DFT results

When TiGe [#62] (with the lattice vectors of ZrGe) is calculated with r2SCAN, the lowest optical phonon at the zone centre (negative if imaginary) is 71.23 cm⁻¹.
When In3Al2As4Sb [R3m] is calculated with vdW-DF2, the formation energy is -0.30 eV per atom.
When CaRuCoAs2 [#119] is calculated with r2SCAN, the density of states within about 0.2 eV of the Fermi level is 0.391 states/eV per atom, the Drude plasma energy (mean over directions) is 3.757 eV, the Drude plasma energy (in the basal plane) is 3.792 eV, the Drude plasma energy (along c) is 3.688 eV, the resistivity times mean free path, ρλ (mean over directions) is 17.43 10⁻¹⁶ Ω m² and the resistivity times mean free path, ρλ (in the basal plane) is 17.62 10⁻¹⁶ Ω m².
We ran DD-RSH-CAM on LiBaIrH6 [#216] and found that its computed band gap is 5.96 eV.
We ran PBEsol on RbLiCdSe2 [I-4m2] and found that its volume is 26.1 Å³ per atom.
We ran PET-OMat-S (machine-learned potential) on Na3VH6 [#148] (remark: without LO-TO splitting) and found that its highest zone-center phonon is 1544 cm⁻¹.
When RuIrGeSi [#65] is calculated with optPBE-vdW, the volume is 14.1 Å³ per atom.
When Ga2In3As3Sb2 [#44] is calculated with LDA (remark: doubtful: it includes the strain energy of another functional's geometry), the formation energy is -0.16 eV per atom.
When WCu5 [#155] is calculated with HSE06, the formation energy is 0.45 eV per atom.
When MnFeAs4 [#10] is calculated with PBEsol, the computed band gap is 0.00 eV.
We ran HSE06 on Cd3ZnSe3Te [#8] (at p = 4.5 GPa) and found that its computed band gap is 1.52 eV.
We ran HSE06+D3(BJ) on TeSbI [P21/m] and found that its volume is 34.3 Å³ per atom. Measurements on TeSbI (C2/m) find a volume of 34.63 Å³/atom (diffraction).
When LaPbSbO6 [#149] is calculated with HSE06, the computed band gap is 3.71 eV.
We ran HSE12s on EuCuSF [#129] and found that its volume is 17.0 Å³ per atom. In the lab, it shows a volume of 16.85 Å³/atom (diffraction).
When MnCrB2 [#38] is calculated with OFR2, the formation energy is -0.48 eV per atom.
We ran PET-OMAD-S (machine-learned potential) on ZrTiTa2Nb4Ge4 [#107] and found that its volume is 17.0 Å³ per atom.